Calculated properties

When ScNiSn [F-43m] is calculated with DFT (PBEsol), the heat of formation is -0.7 eV/atom.
When Sr2Sc2Si2O [I4/mmm] is calculated with hybrid DFT (HSE06), the calculated bandgap energy is 0.0 eV.
We ran DFT (PBEsol) on AlB4P3As2 [R3m] (P = 6 GPa) and found that its min. optical phonon freq. at Γ (imag. as negative) is 77.18 1/cm.
We ran DFT (PBEsol) on VNi6Sn [P4/mmm] and found that its bulk modulus K is 211 GPa.
We ran DFT (r2SCAN) on TaAu5 [P-62m] and found that its electron-phonon resistivity at 300 K is 16 micro-ohm cm.
We ran PET-OMAD-S (machine-learned potential) on Ca3BiBrCl2 [P4/mmm] and found that its heat of formation is -1.8 eV/atom.
We ran BEEF-vdW on Pt2SSe3 [P-3m1] (remark: doubtful: it relaxed to a cell whose proportions differ from the given one's by over 8%; without LO-TO splitting) and found that its highest optical phonon frequency at Γ is 301 1/cm.
When Mn3AgAs [P-4m2] is calculated with DFT (r2SCAN), the DOS within ~0.4 eV of E_F is 0.538 states/eV per atom, the max. Γ phonon freq. (computed cell) is 276.7 1/cm and the largest on-site spin moment is 4.240 Bohr magnetons.
We ran r2SCAN+rVV10 on CoFBr [P21/m] and found that its largest on-site spin moment is 2.610 Bohr magnetons.
We ran DFT (LDA) on Hg2SiGeSe2 [Pc] and found that its calculated bandgap energy is 0.0 eV.
We ran DFT (PBEsol) on Li2Tl2STeSe2 [P1] and found that its aggregate compressional wave velocity V_P is 2.845 km/s, its v_t (polycrystal) is 1.449 km/s and its θ_D from elastic constants is 160.7 K.
When CsRb2Bi3Te2SSe3 [Cm] is calculated with hybrid DFT (HSE06) (remark: doubtful: it includes the strain energy of another functional's geometry), the enthalpy of mixing ΔH_mix from the Cm end members Cs3Bi3Te2SSe3 and Rb3Bi3Te2SSe3 is 1.804 meV per atom.
We ran vdW-DF on In2Al2SeTe3 [P3m1] and found that its heat of formation is -0.5 eV/atom.
When SrCdAg5 [I-4m2] is calculated with DFT (r2SCAN), the mass density is 8.413 g/cm^3, the average nearest-neighbor distance is 2.843 Å, the lattice constant a is 7.255 Å, the c is 5.545 Å and the mean bond length between the Cd site and its 10 nearest neighbours is 2.934 Å.
We ran r2SCAN+rVV10 on Sr2CoO2Cl2 [I4/mmm] and found that its magnetization M is 0.4 Bohr magnetons per atom.
We ran DFT (r2SCAN) on Ca2AlNO2 [Cmc21] and found that its min. optical phonon freq. at Γ (imag. as negative) is 103.4 1/cm, its average electronic part of the relative permittivity is 3.593 and its static refractive index n(0) averaged over directions is 1.895.
When TaInS2 [P-6m2] ([0001] axis strained uniaxially by -1.2%) is calculated with PET-OMAD-S (machine-learned potential), the average volume per atom is 20 A^3/atom.
We ran DFT (PBEsol) on magnesium orthogermanate (Mg2GeO4) [Imma] (P = 4 GPa) and found that its min. optical phonon freq. at Γ (imag. as negative) is 153.3 1/cm, its average electronic part of the relative permittivity is 3.422 and its static refractive index n(0) averaged over directions is 1.850. In the lab, Mg2GeO4 (Fd-3m) at ambient pressure shows a refractive index of 1.769 (powder, at 589 nm, grain immersion in white light).
We ran DFT (r2SCAN) on Ga2AlBAs4 [P3m1] and found that its average volume per atom is 21 A^3/atom.
When InSn [P63/mmc] is calculated with LDA (VWN), the DOS within ~0.2 eV of E_F is 0.522 states/eV per atom.
When aluminum tantalate (AlTaO4) [F-43m] (at the lattice parameters of AlVO4) is calculated with hybrid DFT (HSE06), the min. optical phonon freq. at Γ (imag. as negative) is -223.8 1/cm.
When molybdenum disilicide (MoSi2) [P4/mmm] is calculated with DFT (PBEsol), the DOS within ~0.2 eV of E_F is 0.623 states/eV per atom, the Drude plasma energy ħω_p averaged over directions is 7.208 eV, the basal-plane Drude plasma energy ħω_p is 6.919 eV, the bare c-axis plasma frequency ω_p,c is 7.755 eV, the directionally averaged resistivity–mean free path product is 7.261 10⁻¹⁶ Ω m² and the basal-plane ρλ is 8.053 10⁻¹⁶ Ω m².
When LuScAs2O8 [I-4m2] (+1.5% shear strain between [001] and [100]) is calculated with hybrid DFT (HSE06), the calculated lowest direct bandgap is 5.950 eV.
When YAgCuIn [Imm2] is calculated with hybrid DFT (HSE06), the average volume per atom is 20 A^3/atom.